## scheelite-type BaMoO₄ (#88)
HSEsol results
static k value: 9.4
expt.: static permittivity = 9.3 (ceramic, microwave frequency)

## YAg2 (I4/mmm)
revTPSS results
a-axis length: 3.671 Å
c-axis length: 9.212 Å
expt.: a = 3.701, c = 9.201 Å (MoSi2 type)

## K₃SmAs₂S₈ (#15)
DFT (PBE) results
a-axis length: 10.562 Å
lattice parameter b: 19.460 Å
c-axis length: 9.117 Å
unit-cell angle β: 117.89 °

## In₄Te₃ (#58)
HSEsol results
a-axis length: 12.697 Å
lattice parameter b: 15.592 Å
c-axis length: 4.423 Å
expt.: a = 12.749 Å (single crystal, single-crystal X-ray diffraction, on the paper's own axes)

## spinel CdCr2S4 (Fd-3m)
DFT (PBE) results
remark: of the electrons alone, at long wavelengths
RI: 3.19
linear birefringence: 0.000
expt.: refractive index = 2.84 (spinel, at 10000 nm, 298 K, ellipsometry)

## Sn2Ta2O7 (Fd-3m)
r2SCAN+rVV10 results
binding energy per atom relative to free atoms: 6.37 eV atom⁻¹

## rock salt RbBr (#225)
hybrid DFT (HSE06) results
a-axis length: 6.974 Å
expt.: a = 6.854 Å (NaCl structure)

## B1 NaBr
RPBE results
a-axis length: 6.192 Å
expt.: a = 5.96 Å (rock-salt (B1), 298 K)

## Cs₂HgSn₃Se₈ (#19), r2SCAN+rVV10 optimized structure
PBE0 results
calculated smallest direct gap: 2.52 eV
expt.: band gap = 1.96 eV (orthorhombic)

## rock-salt BaSe (Fm-3m)
PET-MAD, Reuss's bound at 300 K, on a structure that the potential relaxed and DFT didn't results
bulk modulus K: 38 GPa
expt.: bulk modulus = 43 GPa (high-pressure x-ray diffraction)

## hcp Os
rev-vdW-DF2 results
bulk modulus K: 413 GPa
expt.: bulk modulus = 426 GPa

## spinel Sn₃N₄ (#227)
PET-MAD, Reuss's bound at 300 K, on a structure that the potential relaxed and DFT didn't results
bulk modulus K: 179 GPa
expt.: bulk modulus = 149 GPa (γ, spinel, equation of state)

## rock salt SrSe
vdW-DF-cx results
bulk modulus K: 45 GPa
expt.: bulk modulus = 45.2 GPa (powder)

## PbFeO(BO3) (Pnma)
PBE+U results
μ_spin(Fe): 3.85 Bohr magnetons

## o-SiP, r2SCAN+rVV10 optimized structure
LC-ωPBE results
calculated smallest direct gap: 6.41 eV
expt.: band gap = 1.71 eV

## MnBr₂ (#164)
DFT (r2SCAN) results
magnetization M: 1.67 μB/atom

## MgCu₂ Laves phase
hybrid DFT (HSE06) results
formation energy per atom: -0.13 eV atom⁻¹
expt.: formation enthalpy = -33.9 kJ/mol (MgCu2 type (C15), 298 K)

## weissbergite (TlSbS2) (P-1)
BLYP results
formation energy per atom: -0.39 eV atom⁻¹

## RbFeMo₂O₈ (#164)
DFT (PBE) results
calculated band gap: 1.18 eV

## PbCl2-type ThS₂
LAK results
calculated smallest direct gap: 1.97 eV

## BiSeI (#62)
LAK results
atomic volume: 37.2 A^3/atom
expt.: volume = 32.34 Å³/atom (293 K, diffraction)

## rock-salt EuS (Fm-3m)
DFT-LDA results
magnetization M: 3.44 μB/atom
expt.: saturation moment per atom = 3.5 μB (NaCl type, low temperature)

## baghdadite (Ca₃ZrSi₂O₉)
B3LYP results
ε_inf: 2.97

## KV₂O₄(IO₃)₃ (#46)
revPBE+D3 results
a-axis length: 13.876 Å
lattice parameter b: 10.330 Å
c-axis length: 7.982 Å
expt.: a = 14.136, b = 10.201, c = 8.064 Å (293 K, diffraction, on the paper's own axes)